ordered NiGe0.25Si0.75 (No. 6) by DFT-PBE => density of electronic states g(E) within roughly 0.2 eV on either side of the Fermi level 0.255 states/eV per atom
FeMn2PtZn4 (No. 47), -1% uniaxial strain along [100] by DFT-PBEsol => average volume per atom 13.0 A^3/atom
Nb2ReS8W (No. 25) by r2SCAN+D3(BJ) => E_form -1.10 eV per atom
CHfNV (No. 123) by MS2 (remark: doubtful) => max. atomic spin moment ms 0.060 μ_B
half-Heusler TiNiGe (F-43m) by DFT-PBE => hole effective mass (harmonic mean over directions) 0.872 m_e, Voigt–Reuss–Hill shear modulus 83.12 GPa, modulus of elasticity (Hill average) 209.4 GPa, stiffness matrix element C11 238.7 GPa, stiffness matrix element C12 98.41 GPa
ordered In0.125Ga0.625Al0.25Se (No. 156), -3% biaxial strain in the (0001) plane by PBE+D3(BJ) => hole effective mass (harmonic mean over directions) 0.384 m_e, elastic strain energy 16.41 meV atom⁻¹, average in-plane stress (tensile positive) -3.613 GPa
Mn6O (No. 162), +1% uniaxial strain along [0001] by DFT-PBEsol => mean ε_trans -0.377 %
Ga2SbBi (P4mm), at 6 GPa by PBE+D3(BJ) => N(EF) 0.394 states/eV per atom
Ca3CrNiO6 (No. 15) by DFT-r2SCAN => net magnetization 0.36 μ_B/atom
N2SiZn (No. 156) by DFT-HSE06 => calculated smallest direct gap 1.876 eV
ordered In0.5Al0.5P (No. 115) by DFT-PBEsol => average volume per atom 22.8 A^3/atom
BiO14Sb3Sn4 (No. 166) by PBE+D3(BJ) (remark: doubtful: it includes the strain energy of another functional's geometry) => E_form -1.47 eV per atom
AlSe2TaTe2, two-dimensional structure, -1.5% uniaxial strain along a shortest lattice vector by DFT-PBEsol => in-plane lateral strain 0.342 %
In3Pd5 (No. 55), -1% biaxial strain in the (010) plane by DFT-PBE => cell length a 5.692 angstrom, lattice parameter b 11.44 angstrom, lattice constant c 4.202 angstrom, density 10.64 g/cm3, nearest-neighbor distance averaged over all atoms 2.766 angstrom, shortest Pd nearest-neighbour distance 2.718 angstrom; vs observed: In3Pd5 (Pbam): a = 5.6, b = 11.02, c = 4.239 Å (diffraction, on the paper's own axes)
AlGa3In2P6 (No. 8), +0.8% biaxial strain in the (100) plane by PET-MAD-S 1.6 (machine-learned potential) => elastic strain energy 1.387 meV atom⁻¹, average in-plane stress (tensile positive) 1.226 GPa
O9Pb3SnTi2 (No. 6), +2% biaxial strain in the (001) plane, other dimensions held by DFT-PBEsol => nearest-neighbor distance averaged over all atoms 2.033 angstrom, shortest Ti nearest-neighbour distance 1.772 angstrom, d_max from Ti to its first coordination shell 2.282 angstrom
ordered Sn0.375Si0.625 (No. 15), -3.6% uniaxial strain along [100] by DFT-PBE => calculated smallest direct gap 0.360 eV
tetragonal BaO3Ti by GW (G₀W₀@PBEsol) => calculated smallest direct gap 3.939 eV; vs observed: smallest direct gap = 3.05 eV (tetragonal, single crystal, 298 K, from k^2 extrapolation, optical absorption edge)
KO2Tl (No. 166) by PET-OMat-S (machine-learned potential) => average volume per atom 16.4 A^3/atom
GaIn2P3 (No. 8) by PBE0@PBE => calculated energy gap 2.28 eV
CdSnO3 (C2/m) by HSE06@PBE => calculated smallest direct gap 2.035 eV; vs observed: CdSnO3 (Pnma): band gap = 3.0 eV (powder)
TiTaC2 (P4/mmm), +1% uniaxial strain along [100] by MACE-MPA-0 (machine-learned potential) => elastic strain energy 1.684 meV atom⁻¹, uniaxial stress σ (positive in tension) 5.030 GPa
AlBN2 (P3m1) by MACE-MPA-0 (machine-learned potential) (remark: doubtful: it includes the strain energy of another functional's geometry) => E_form -0.44 eV per atom
CKPTi2 (No. 99), -2.25% biaxial strain in the (110) plane by MACE-MPA-0 (machine-learned potential) (remark: without LO-TO splitting) => maximum zone-center phonon frequency (no LO-TO splitting) 438 1/cm